Q: What does WC give for MgHg3Se4 (space group Pm-3m, no. 221) (remark: doubtful: it includes the strain energy of another functional's geometry)?
A: The E_mix (ref. MgSe and HgSe, both Fm-3m) is 21.26 meV per atom.

Task: estimate the PBEsol result for Cs2KNaOI2 (space group Immm, no. 71) (+1.2% biaxial strain in the (001) plane).
Answer: lowest zone-center optical phonon frequency (negative if imaginary) 24.63 cm-1, average ε_∞ 3.251 and long-wavelength index of refraction (isotropic average) 1.803

As measured, GeCrTe3 (R-3) has a net moment of 0.6 μB/atom (roughly, at 2 K, by SQUID magnetometry, on a single crystal).
Task: estimate the N12-SX result for GeCrTe3 (space group R-3).
Answer: net magnetization 0.60 Bohr magnetons per atom

Task: estimate the r2SCAN result for Zn2TiGeO6 (space group R3, no. 146) (remark: without LO-TO splitting).
Answer: highest phonon wavenumber at q = 0 (without LO–TO splitting) 768 cm-1

Q: What does AM05 give for BaNi3Zn2 (space group P6/mmm, no. 191)?
A: The density of states within about 0.2 eV of the Fermi energy is 0.437 states/eV per atom.

Q: What does PBEsol give for TiSiC2 (space group R3m, no. 160) (+1% uniaxial strain along [0001])?
A: The strain energy per atom is 1.114 meV per atom and the uniaxial stress (+ tensile, − compressive) is 3.264 GPa.

Task: estimate the MACE-MPA-0 (machine-learned potential) result for Na2CrSnI6 (space group R3).
Answer: lowest zone-center optical phonon frequency (negative if imaginary) 37.24 cm-1

Experimentally, Si3N4 (phase not stated) has a thermal conductivity of 30 W/(m K) (ceramic, dense).
Task: estimate the PET-OMat-S (machine-learned potential) result for γ-Si3N4 (space group Fd-3m, no. 227).
Answer: mean phonon thermal conductivity κ_ph at a temperature of 300 K 95.02 W/mK and Tr(κ_L)/3 at 300 K with zero isotopic mass variance 97.91 W/mK

Task: estimate the PBEsol result for MgAl2Se4 (space group I-42m, no. 121) (+1.5% biaxial strain in the (001) plane).
Answer: volume 25.1 Å^3/atom

Task: estimate the optB88-vdW result for Rh3AgGa2 (space group P2/m).
Answer: density of states within about 0.2 eV of the Fermi energy 0.579 states/eV per atom

Task: estimate the mBEEF result for VMo (space group Cmmm, no. 65).
Answer: density of states within about 0.4 eV of the Fermi energy 0.895 states/eV per atom

Q: What does TPSS give for ScRhAu2 (space group P4/mmm)?
A: The density of states within about 0.2 eV of the Fermi energy is 0.172 states/eV per atom.

Q: What does vdW-DF3-opt1 give for CdSn4Se5 (space group I4/m, no. 87)?
A: The formation energy is -0.49 eV/atom.

Task: estimate the DD-RSH-CAM result for Rb2PbZnF6 (space group Fm-3m, no. 225).
Answer: computed E_g^dir 8.529 eV

Task: estimate the HSE06 result for Cu2CdI4 (space group I-42m, no. 121).
Answer: density 5.154 g cm⁻³, mean nearest-neighbour (NN) spacing 2.675 Å, unit-cell edge length a 6.193 Å, lattice parameter c 12.55 Å and mean bond length between the Cd site and its 4 nearest neighbours 2.817 Å

Task: estimate the HSE06 result for TaHfMo4 (space group P-3m1, no. 164) (on the lattice of TaNbMo4).
Answer: computed bandgap 0.00 eV

Q: What does PBEsol give for Ga4Sn (space group C2/m)?
A: The bulk modulus B_0 is 53 GPa.

Q: What does HSE06 give for AgRbBi2S4 (space group C2, no. 5)?
A: The lowest zone-center optical phonon frequency (negative if imaginary) is -43.57 cm-1.

Q: What does HISS give for TlSe-type InGaTe2 (space group I4/mcm) (+1% biaxial strain in the (110) plane)?
A: The computed bandgap is 0.37 eV.

Task: estimate the r2SCAN result for RbKAuP (space group Ama2).
Answer: volume 29.7 Å^3/atom

Q: What does PET-OMat-S (machine-learned potential) give for Zr3N2 (space group R-3m, no. 166) (at 3 GPa)?
A: The volume is 14.4 Å^3/atom.

Q: What does HSE06 give for Sc2PtCuAl4 (space group Amm2, no. 38)?
A: The density of states within about 0.2 eV of the Fermi energy is 0.221 states/eV per atom.

Task: estimate the PET-OMat-S (machine-learned potential) result for Zr2RuSi2 (space group Immm, no. 71) (-1% uniaxial strain along [001]) (remark: without LO-TO splitting).
Answer: highest phonon wavenumber at q = 0 (without LO–TO splitting) 419 cm-1

Q: What does r2SCAN give for Ca2YAuO6 (space group Fm-3m, no. 225) (remark: without LO-TO splitting)?
A: The highest phonon wavenumber at q = 0 (without LO–TO splitting) is 825 cm-1.

Q: What does r2SCAN-L give for MgLuZn (space group P-62m)?
A: The formation energy is -0.26 eV/atom.

Task: estimate the PBEsol result for Ta6PtAg (space group Pm-3, no. 200) (remark: without LO-TO splitting).
Answer: highest phonon wavenumber at q = 0 (without LO–TO splitting) 241 cm-1

Task: estimate the r2SCAN result for NaPbIrH6 (space group P3m1, no. 156).
Answer: lowest zone-center optical phonon frequency (negative if imaginary) 57.13 cm-1, average ε_∞ 5.376, long-wavelength index of refraction (isotropic average) 2.319 and optical anisotropy Δn (n_e − n_o) -0.328

Q: What does vdW-DF2 give for Rb2NaCaF6 (space group Fm-3m) (at 6 GPa)?
A: The volume is 16.1 Å^3/atom.

Task: estimate the PBEsol result for In3S (space group R-3m, no. 166).
Answer: volume 24.4 Å^3/atom

Task: estimate the HSE06 result for GaBN2 (space group P-4m2, no. 115).
Answer: volume 8.3 Å^3/atom

Q: What does r2SCAN+SOC give for BaAgSi (space group P6_3/mmc, no. 194)?
A: The volume is 28.0 Å^3/atom.

Q: What does PBEsol give for Be2Zn3CdSe2Te4 (space group C2, no. 5) (+2% uniaxial strain along [100])?
A: The volume is 25.0 Å^3/atom.